DFT results

At the DFT (r2SCAN) level, half-Heusler ZrCoSb shows a bulk modulus of 146 GPa. In the lab, it shows a bulk modulus of 135 GPa.